Boltzmann equation in r²SCAN gives MgZnO2 (space group P3m1) a ratio of coherence conductivity κ_c to total lattice thermal conductivity κ_L at 300 K (BTE with the r2SCAN functional) of 0.24 %, a κ_L,max/κ_L,min at 300 K (r2SCAN, BTE) of 1.42, a minimum over directions of the lattice thermal conductivity κ_l at 300 K from r2SCAN Boltzmann transport of 36.08 W/(m·K), a r2SCAN BTE mode-averaged phonon linewidth normalized by frequency at 300 K of 0.86 % and an average κ_L (r2SCAN, 300 K) of 46.2 W/(m·K).

r2SCAN predicts that the (061) surface of Y2Ni2In (space group Cmmm) (no spin) has a surface energy γ of 1.31 J/m2.

HSE06 predicts that TmAl3C3 (space group P63/mmc) has a cell volume per atom of 12.2 Å³ per atom.

r²SCAN+rVV10 predicts that NbI2Br2 (space group Immm) has a largest principal value of the r2SCAN BTE lattice thermal conductivity tensor at 300 K of 2.74 W/(m·K).

r2SCAN predicts that LaNi2Si (space group Cmcm) has a rigidity modulus of 36 GPa and a Young's modulus of elasticity of 97 GPa.

r²SCAN+D3 gives CsLi2BS3 (space group Pnma) (remark: with a line 71% as strong at 62 cm⁻¹) a position of the strongest Raman peak above 50 cm⁻¹ of 56 cm-1.

r2SCAN gives Hf3SnO8 (space group P2) an α_V/3 at 300 K (r2SCAN, full QHA) of 2.9 ppm/°C and an absolute ratio of negative- to positive-Grüneisen mode contributions to thermal expansion at 300 K, calculated with r²SCAN of 21 %. Measurements on Hf3SnO8 (alloy, Pbcn) find a linear thermal expansion coefficient of 4 10⁻⁶/K (303 to 1073 K, approximate mean over 30 to 800 degC).

r2SCAN predicts that SrWN3 (space group P21/c) has a bulk modulus of 80 GPa.

r²SCAN+rVV10, from the optical spectrum predicts that Nb3Mo3AlSn (space group R3) has a plasma frequency of the Drude term of 1.98 eV.

HSE06 predicts that Sn2As2Te5 (space group Cm) has a computed smallest direct band-gap energy E_g,dir of 0.36 eV.

r²SCAN+rVV10 gives a (-115)-oriented Sr6Nb2O11 surface (space group P1) (remark: may be polar) a surface energy γ of 1.21 J/m2.

Meep, on r²SCAN predicts that orthorhombic YNiO3 (gap: own, wavelength: 365, period: 100, width: 30, height: 150) has a wire-grid polarisation extinction ratio for 365 nm light of 8.4 dB and a transmittance of the wire-grid polariser at a wavelength of 365 nm of 68 %.

r²SCAN with independent particles and HSE06's gap, where absorption reaches 1 per μm predicts that Ag2InBS4 (space group I-4) (gap: HSE06, wavelength: 248, thickness: 500) (remark: by direct transitions alone, 0.33 eV above the indirect gap) has a threshold energy hν for an absorption coefficient of 1 per micron of 2.50 eV.

r²SCAN+rVV10 gives Ag2InAlTe4 (space group I-4) a bulk modulus of 47 GPa.

r2SCAN gives CuTaO3 (space group C2/m) a lattice thermal conductivity along the a axis at 300 K from the Boltzmann transport equation with r2SCAN of 3.58 W/(m·K), a r2SCAN lattice thermal conductivity κ_L in the b direction at 300 K from the phonon Boltzmann equation of 2.56 W/(m·K), a lattice thermal conductivity along [001] at 300 K obtained by solving the BTE with r2SCAN force constants of 3.30 W/(m·K), a phonon mean free path at 50% cumulative lattice thermal conductivity at 300 K (BTE, r2SCAN) of 45.0 nm, an isotopically pure average lattice thermal conductivity at 300 K (r2SCAN, BTE) of 3.14 W/(m·K) and a four-phonon scattering fraction for heat-carrying modes at 300 K from the Boltzmann transport equation with r2SCAN of 15.9 %.

anisotropic Eliashberg theory in PBEsol gives HfNb2C3 (space group P-3m1) a T_c obtained by solving the anisotropic Eliashberg equations of 4.3 K.

HSE06 gives BaPt(BO3)2 (space group R-3) a computed smallest direct band-gap energy E_g,dir of 4.13 eV.

r2SCAN predicts that CeIr2P2 (space group P4/nmm) has a formation energy per atom of -1.15 eV/atom.

r2SCAN predicts that ThPd (space group Cmcm) has a ρ of 11.38 g/cc, an energy above the convex hull of competing phases of 6 meV atom⁻¹, an atomization energy per atom of 5.78 eV/atom and an electronic DOS g(E_F) of 0.76 per eV per atom.

HSE06 gives SrCu2SiSe4 (space group I222) a computed smallest direct band-gap energy E_g,dir of 1.45 eV, a ρ of 4.88 g/cc and an energy above the convex hull of competing phases of 36 meV atom⁻¹.

r2SCAN gives V6MnSi (space group Pm-3) a rigidity modulus of 106 GPa and a Young's modulus of elasticity of 264 GPa.

r2SCAN predicts that Sc2MoO6 (space group P42/mnm) has a static dielectric constant of 52.4.

r²SCAN+U predicts that wolframite-type NiMoO4 (space group P2/c) has a ρ of 5.69 g/cc and an energy above the convex hull of competing phases of -65 meV atom⁻¹.

r2SCAN predicts that Zr3O (space group R-3c) has a cell volume per atom of 18.0 Å³ per atom. Experiment gives it a volume of 17.83 Å³/atom (diffraction).